{"formula": "Co2Pd2Ni", "sg": "R3m", "xc": "EAM (force field)", "min. optical phonon freq. at Γ (imag. as negative) [cm^-1]": 63.14}
{"formula": "K₂AgAlCl₆", "sg": "Fm3̄m", "case": "biaxial ε∥ = -0.8%, (001) plane", "xc": "DFT (PBEsol)", "calculated minimum direct band gap [eV]": 2.012}
{"formula": "BiSbSe₃", "case": "two-dimensional crystal", "xc": "GLLB-SC", "effective mass of electrons [mₑ]": 0.15}
{"formula": "Sr₂ZrSnO₆", "sg": "I4/m", "case": "biaxial ε∥ = +2%, (110) plane", "xc": "DFT (PBEsol)", "remark": "doubtful", "effective mass of electrons [mₑ]": 0.49}
{"formula": "anatase-type ZrO2", "sg": "I41/amd", "xc": "optB88-vdW", "remark": "doubtful: it includes the strain energy of another functional's geometry", "total energy relative to the CaF₂-type structure [meV atom⁻¹]": 4.67}
{"formula": "InGaS2", "case": "sheet, -1% biaxial strain in its plane", "xc": "optB86b-vdW", "remark": "doubtful", "EA [eV]": 4.63}
{"formula": "TlGeBrI₂", "sg": "Cm", "xc": "GW (G0W0@PBE)", "calculated minimum direct band gap [eV]": 1.278}
{"formula": "Ba2PbTiO6", "sg": "Fm-3m", "xc": "DFT (PBE)", "crystallographic density Dx [g cm⁻³]": 7.144, "mean distance to the closest neighbouring atom [Å]": 2.198, "lattice constant a [Å]": 8.348, "average Pb-site bond length (6 nearest neighbors) [Å]": 2.190}
{"formula": "Nb2CN", "sg": "Pmm2", "case": "+1% biaxial strain in the (100) plane", "xc": "SevenNet-l3i5 (machine-learned potential)", "min. optical phonon freq. at Γ (imag. as negative) [cm^-1]": 143.1}
{"formula": "ordered GeSe₀.₂Te₀.₈", "sg": "R3m", "xc": "PET-OMAD-S (machine-learned potential)", "heat of formation [eV/atom]": 0.07}
{"formula": "Fe3NiB2", "sg": "Cmcm", "case": "+2% biaxial strain in the (001) plane, other dimensions held", "xc": "r2SCAN meta-GGA", "mean distance to the closest neighbouring atom [Å]": 2.158, "minimum first-shell distance around Fe [Å]": 2.198, "maximum distance from Fe to its first-shell neighbors [Å]": 2.783}
{"formula": "Ti3CN2", "sg": "C2/m", "xc": "PET-OMat-S (machine-learned potential)", "min. optical phonon freq. at Γ (imag. as negative) [cm^-1]": 173.1}
{"formula": "ordered In₀.₇₅Al₀.₂₅N", "sg": "C2/m", "xc": "PET-MAD-S 1.6+D3(BJ) (machine-learned potential)", "atomic volume [A^3/atom]": 11.4}
{"formula": "InAl4Sb5", "sg": "Cm", "xc": "SCAN", "remark": "doubtful", "effective mass of electrons [mₑ]": 0.23}
{"formula": "Ba₂TiSnO₆", "sg": "Fm3̄m", "case": "biaxial ε∥ = -1.2%, (001) plane", "xc": "rigid-ion Morse (force field)", "remark": "without LO-TO splitting", "ω_max(Γ) [cm^-1]": 816}
{"formula": "KGdGeS₄", "sg": "P2₁", "xc": "PBE+U", "heat of formation [eV/atom]": -1.53}
{"formula": "ordered GaP₀.₅As₀.₅", "sg": "P3m1", "case": "biaxial ε∥ = +4.5%, (0001) plane", "xc": "DFT (PBEsol)", "total energy per atom referenced to zero strain [meV atom⁻¹]": 42.30, "mean in-plane stress (negative in compression) [GPa]": 6.612}
{"formula": "MgZnPI", "sg": "P3m1", "case": "at 4 GPa", "xc": "DFT (PBE)", "mh* (harmonic average over directions) [mₑ]": 0.554}
{"formula": "Cs2NaInCl6", "sg": "Fm-3m", "xc": "DFT (PBE)", "effective mass of electrons [mₑ]": 0.44}
{"formula": "MnPd2Ge", "sg": "Fm-3m", "case": "on the lattice of MnCo2Ge", "xc": "DFT (PBE)", "net magnetic moment μ [μB/atom]": 0.91, "expt.": "unstrained MnPd2Ge (L21, Fm-3m): saturation moment per atom 0.8 μB (spontaneous magnetisation at 4.2 or 5 K)"}
{"formula": "Cd₃Zn₂S₃Se₂", "sg": "R3m", "case": "under uniaxial strain of -4.5% in the [11̄00] direction, other dimensions fixed", "xc": "DFT-LDA", "mh* (harmonic average over directions) [mₑ]": 0.262}
{"formula": "MnOTe", "sg": "Imm2", "case": "under biaxial strain of +2% in the (001) plane, other dimensions fixed", "xc": "DFT (PBEsol)", "calculated Eg [eV]": 0.00}
{"formula": "T2-V₅B₂Si", "case": "[110] axis strained uniaxially by +3%", "xc": "DFT (PBEsol)", "atomic volume [A^3/atom]": 11.2, "expt.": "unstrained V5B2Si (I4/mcm): volume 11.38 Å³/atom (diffraction)"}
{"formula": "Hg₂O", "sg": "Pn3̄m", "case": "pressure: 2 GPa", "xc": "DFT (PBE)", "remark": "doubtful", "N(E) within ~0.2 eV of EF [states/eV per atom]": 0.221}
{"formula": "CoNi₂Si₆", "sg": "I4/mmm", "case": "[100] axis strained uniaxially by +2%", "xc": "DFT (PBE)", "N(E) within ~0.2 eV of EF [states/eV per atom]": 0.179, "total energy per atom referenced to zero strain [meV atom⁻¹]": 2.953, "tension-positive uniaxial stress [GPa]": 3.603}
{"formula": "InGaN2", "sg": "Pmmn", "xc": "rev-vdW-DF2", "crystallographic density Dx [g cm⁻³]": 6.696, "mean distance to the closest neighbouring atom [Å]": 1.991, "lattice constant a [Å]": 3.493, "cell parameter along the b axis [Å]": 4.880, "lattice parameter c [Å]": 6.185, "average Ga-site bond length (3 nearest neighbors) [Å]": 1.946}
{"formula": "ordered NbAs₀.₂₅P₀.₇₅", "sg": "C2", "case": "[010] axis strained uniaxially by -2%", "xc": "DFT (PBE)", "atomic volume [A^3/atom]": 16.2}
{"formula": "Sn₂CGe", "sg": "P3m1", "case": "pressure: 8 GPa", "xc": "r2SCAN meta-GGA", "calculated Eg [eV]": 0.00}
{"formula": "Na2MgC2O6", "sg": "R-3", "case": "at 2.5 GPa", "xc": "DFT (PBE)", "remark": "without LO-TO splitting", "ω_max(Γ) [cm^-1]": 1420}
{"formula": "ordered Ge₁.₅Si₁.₅N₄", "sg": "R3", "case": "[0001] axis strained uniaxially by +1.5%", "xc": "PET-OMAD-S (machine-learned potential)", "total energy per atom referenced to zero strain [meV atom⁻¹]": 2.851, "tension-positive uniaxial stress [GPa]": 5.719}
{"formula": "B2 SiRu", "xc": "MACE-MPA-0 (machine-learned potential)", "GH [GPa]": 119.2, "Young's modulus E in the Hill approximation [GPa]": 316.7, "elastic stiffness constant C11 [GPa]": 548.8, "elastic stiffness constant C12 [GPa]": 188.2, "elastic stiffness constant C44 [GPa]": 89.78}
{"formula": "CuGeO2", "sg": "P4/nmm", "xc": "r2SCAN meta-GGA", "atomic volume [A^3/atom]": 14.0}